- AuGaO3 (C2/c): PBEsol ρ 8.741 g/cc, mean nearest-neighbour distance 1.980 Å, lattice parameter a 3.949 Å, length of lattice vector b 10.41 Å, length of lattice vector c 6.040 Å, angle between the a and c axes of the conventional cell 105.7 °
- LaZn2SnAs (P4/nmm): PBE ρ 6.792 g/cc, mean nearest-neighbour distance 2.762 Å, lattice parameter a 4.791 Å, length of lattice vector c 9.871 Å, mean Sn-site bond distance (CN = 5) 2.727 Å
- GaAlSb2 (P3m1): PBEsol ρ 4.878 g/cc, mean nearest-neighbour distance 2.656 Å, lattice parameter a 4.330 Å, length of lattice vector c 7.133 Å, mean Sb-site bond distance (CN = 4) 2.659 Å
- TaVCN (P-6): r2SCAN ρ 10.01 g/cc, mean nearest-neighbour distance 2.024 Å, lattice parameter a 5.100 Å, length of lattice vector c 5.700 Å, V-site bond distance averaged over the first neighbor shell 2.054 Å
- In2BP2As (P-3m1): LDA ρ 6.131 g/cc, mean nearest-neighbour distance 2.591 Å, lattice parameter a 3.108 Å, length of lattice vector c 12.22 Å, mean B-site bond distance (CN = 6) 2.124 Å
- Na4Sb3Br3 (Cm): PBEsol ρ 3.471 g/cc, mean nearest-neighbour distance 2.810 Å, lattice parameter a 6.977 Å, length of lattice vector b 7.430 Å, length of lattice vector c 13.15 Å, angle between the a and c axes of the conventional cell 101.9 °
- TiMoSe4 (P-6m2): PBE+D3(BJ) ρ 6.259 g/cc, mean nearest-neighbour distance 2.540 Å, lattice parameter a 3.357 Å, length of lattice vector c 12.50 Å, mean Ti-site bond distance (CN = 6) 2.538 Å
- Ti4W2AlSn (R-3m): PBE ρ 8.796 g/cc, mean nearest-neighbour distance 2.738 Å, lattice parameter a 4.545 Å, length of lattice vector c 22.31 Å, mean W-site bond distance (CN = 14) 2.970 Å
- wurtzite AlSb: PBEsol ρ 4.212 g/cc, mean nearest-neighbour distance 2.668 Å, lattice parameter a 4.349 Å, length of lattice vector c 7.162 Å, mean Sb-site bond distance (CN = 4) 2.671 Å; vs experiment: AlSb (cubic, F-43m): density 4.26 g/cm³ (298 K)
- LiScZr2O6 (C2/m): PBEsol ρ 3.822 g/cc, mean nearest-neighbour distance 2.006 Å, lattice parameter a 18.17 Å, length of lattice vector b 3.333 Å, length of lattice vector c 12.42 Å, angle between the a and c axes of the conventional cell 130.2 °
- KScRu2O6 (P4/mmm): PBEsol ρ 5.600 g/cc, mean nearest-neighbour distance 2.059 Å, lattice parameter a 3.908 Å, length of lattice vector c 7.421 Å, mean Sc-site bond distance (CN = 12) 2.560 Å
- TiSi4C5 (I-4m2): PBE ρ 3.314 g/cc, mean nearest-neighbour distance 1.913 Å, lattice parameter a 3.135 Å, length of lattice vector c 22.46 Å, mean Ti-site bond distance (CN = 4) 2.024 Å
- ZnAl (R-3m): PBE ρ 4.822 g/cc, mean nearest-neighbour distance 2.818 Å, lattice parameter a 2.818 Å, length of lattice vector c 13.88 Å, shortest distance between zinc and a neighbouring atom 2.818 Å
- CuNiSn (I4/mmm): PBE ρ 8.794 g/cc, mean nearest-neighbour distance 2.563 Å, lattice parameter a 3.720 Å, length of lattice vector c 13.15 Å, mean Ni-site bond distance (CN = 9) 2.607 Å
- SiO2 (Fd-3m), +1.2% uniaxial strain along [001]: r2SCAN ρ 1.963 g/cc, mean nearest-neighbour distance 1.604 Å, min. Si–1NN distance 1.604 Å, longest Si–neighbour distance in the first coordination sphere 1.604 Å, average strain perpendicular to the loading direction -0.486 %; vs experiment: unstrained SiO2 (β-cristobalite (high), Fd-3m): density 2.2 g/cm³ (high-temperature phase)
- CsCl-type SiRu (Pm-3m), -0.8% biaxial strain in the (001) plane: PBEsol ρ 8.811 g/cc, mean nearest-neighbour distance 2.510 Å, min. Ru–1NN distance 2.510 Å, longest Ru–neighbour distance in the first coordination sphere 2.510 Å, lattice strain perpendicular to the (001) planes 0.473 %; vs experiment: unstrained SiRu (β, B2, Pm-3m): density 8.5 g/cm³
- ZnPb2SnO5 (P3m1): rev-vdW-DF2 ρ 7.805 g/cc, mean nearest-neighbour distance 2.157 Å, lattice parameter a 3.350 Å, length of lattice vector c 14.85 Å, mean Pb-site bond distance (CN = 3) 2.265 Å
- NbHfGa6 (C2/m): PBEsol ρ 8.895 g/cc, mean nearest-neighbour distance 2.688 Å, lattice parameter a 9.636 Å, length of lattice vector b 3.814 Å, length of lattice vector c 7.636 Å, angle between the a and c axes of the conventional cell 113.4 °
- face-centered cubic Ir: PBE ρ 22.09 g/cc, mean nearest-neighbour distance 2.734 Å, lattice parameter a 3.866 Å, mean Ir-site bond distance (CN = 12) 2.734 Å; vs experiment: density 22.5 g/cm³ (fcc, 293 K), a = 3.84 Å (fcc, 298 K)
- CsCl-type YIr: r2SCAN ρ 11.70 g/cc, mean nearest-neighbour distance 2.960 Å, lattice parameter a 3.418 Å, mean Y-site bond distance (CN = 8) 2.960 Å; vs experiment: a = 3.4 Å (diffraction)
- TiSi2 (Immm): PBEsol ρ 4.170 g/cc, mean nearest-neighbour distance 2.625 Å, lattice parameter a 2.931 Å, length of lattice vector b 3.391 Å, length of lattice vector c 8.339 Å, shortest distance between titanium and a neighbouring atom 2.649 Å; vs experiment: TiSi2 (orthorhombic, Fddd): density 3.9 g/cm³
- TaWS2Se2 (C2/m): PBE+D3(BJ) ρ 8.453 g/cc, mean nearest-neighbour distance 2.479 Å, lattice parameter a 13.37 Å, length of lattice vector b 3.318 Å, length of lattice vector c 5.717 Å, angle between the a and c axes of the conventional cell 114.6 °
- WMoBi2Cl2 (P-6m2): rVV10 ρ 9.156 g/cc, mean nearest-neighbour distance 2.770 Å, lattice parameter a 3.302 Å, length of lattice vector c 14.76 Å, mean Bi-site bond distance (CN = 3) 2.956 Å
- SnPbZrNbO6 (Imm2): PBEsol ρ 7.253 g/cc, mean nearest-neighbour distance 2.076 Å, lattice parameter a 5.769 Å, length of lattice vector b 5.787 Å, length of lattice vector c 8.312 Å, mean Nb-site bond distance (CN = 5) 2.002 Å
- LaScSn (I4/mmm): PBEsol ρ 5.896 g/cc, mean nearest-neighbour distance 3.135 Å, lattice parameter a 4.527 Å, length of lattice vector c 16.63 Å, mean Sn-site bond distance (CN = 9) 3.202 Å
- CuGaCr2Se6 (R3): PBEsol ρ 6.146 g/cc, mean nearest-neighbour distance 2.410 Å, lattice parameter a 6.349 Å, length of lattice vector c 16.51 Å, mean Ga-site bond distance (CN = 7) 2.708 Å
- Hg2TeS (Imma): PBE ρ 5.151 g/cc, mean nearest-neighbour distance 2.515 Å, lattice parameter a 7.251 Å, length of lattice vector b 7.370 Å, length of lattice vector c 13.53 Å, Hg-site bond distance averaged over the first neighbor shell 3.929 Å
- NbZr3O8 (Pmmm): r2SCAN ρ 6.333 g/cc, mean nearest-neighbour distance 2.180 Å, lattice parameter a 3.583 Å, length of lattice vector b 5.049 Å, length of lattice vector c 7.169 Å, mean Nb-site bond distance (CN = 8) 2.169 Å
- Sc2GaBN4 (Imm2): PBEsol ρ 4.648 g/cc, mean nearest-neighbour distance 1.813 Å, lattice parameter a 4.484 Å, length of lattice vector b 4.501 Å, length of lattice vector c 16.04 Å, mean B-site bond distance (CN = 6) 2.023 Å
- CdMgV4O8 (F-43m): LDA ρ 5.439 g/cc, mean nearest-neighbour distance 1.951 Å, lattice parameter a 8.302 Å, mean Mg-site bond distance (CN = 4) 1.863 Å
- Mn2VNbO6 (R3): PBEsol (remark: not the ground state) ρ 5.385 g/cc, mean nearest-neighbour distance 1.988 Å, lattice parameter a 5.214 Å, length of lattice vector c 13.74 Å, mean V-site bond distance (CN = 6) 1.991 Å
- CsCl-type CoAl: PBE ρ 6.155 g/cc, mean nearest-neighbour distance 2.469 Å, lattice parameter a 2.851 Å, mean Co-site bond distance (CN = 8) 2.469 Å; vs experiment: density 6.04 g/cm³ (cubic, theoretical density), a = 2.88 Å (β, B2, CsCl type, phase in Co-Al-W alloys)